tetragonal Al$_{6}$Co$_{4}$NbTa [I4/mmm]; optPBE-vdW; volume per atom 13.4 Å^3/atom
rhombohedral PbSrF$_{4}$ [R$\bar{3}$m]; r²SCAN; enthalpy of formation -3.42 eV per atom
In3GaPSb3 [R3m], at 1 GPa; r²SCAN; (V − V$_{0}$)/V$_{0}$ -1.901 %
monoclinic Ga$_{2}$InAlN$_{2}$As$_{2}$ [Pm], +3% biaxial strain in the (001) plane; PET-OMat-S (machine-learned potential); volume per atom 18.6 Å^3/atom
tetragonal Nb$_{3}$Ta [P4/nmm]; LDA; electronic density of states near the Fermi level (within about 0.2 eV) 1.437 states/eV per atom
rhombohedral AlFe$_{4}$VGe$_{2}$ [R$\bar{3}$m]; r²SCAN; crystallographic density D$_{x}$ 8.218 g/cm^3; nearest-neighbor distance averaged over all atoms 2.432 Å; a-axis lattice constant 3.992 Å; unit-cell parameter c 19.62 Å; average of the 8 shortest interatomic distances from the Ge site 2.447 Å
rhombohedral BTe [R$\bar{3}$m]; r2SCAN+D3(BJ); signed birefringence (n$_{ε}$ − n$_{ω}$) -0.864
wurtzite cadmium sulfide, at 3 GPa; HSE; theoretical E$_{gap}$ 2.10 eV; vs measured: CdS (P63mc) at ambient pressure: band gap = 2.42 eV (bulk)
cubic Al$_{4}$CdMgO$_{8}$ [F$\bar{4}$3m]; MACE-MPA-0 (machine-learned potential); volume per atom 10.3 Å^3/atom
orthorhombic Cu$_{4}$BaAs$_{2}$ [Cmmm]; HSE; volume per atom 18.9 Å^3/atom; vs measured: Cu4BaAs2 (R-3m): volume = 18.09 Å³/atom (diffraction)
chalcopyrite cadmium tin arsenide; SOGGA; volume per atom 27.7 Å^3/atom
tetragonal YLiSe$_{2}$ [I4$_{1}$/amd], on the lattice of LiYS2; r²SCAN; lowest optical phonon frequency at Γ (imaginary shown as negative) 83.88 cm^-1
tetragonal magnesium selenate [I$\bar{4}$], -0.75% biaxial strain in the (001) plane; MS0; E$_{strained}$ − E$_{unstrained}$ 0.257 meV per atom; average in-plane stress (tensile positive) -0.116 GPa
MgGaAlSe2Te2 [P1]; AK13; orientationally averaged electronic relative permittivity ε$_{r}$,∞ 5.407; static refractive index n(0) averaged over directions 2.325
monoclinic GaInSTe$_{2}$ [Cc], -0.5% biaxial strain in the (001) plane; GGA-PBEsol (remark: without LO-TO splitting); highest Γ-point phonon frequency 359 cm^-1
cubic ZnAg$_{2}$Sc [Fm$\bar{3}$m]; GGA-PBEsol; lowest optical phonon frequency at Γ (imaginary shown as negative) 97.78 cm^-1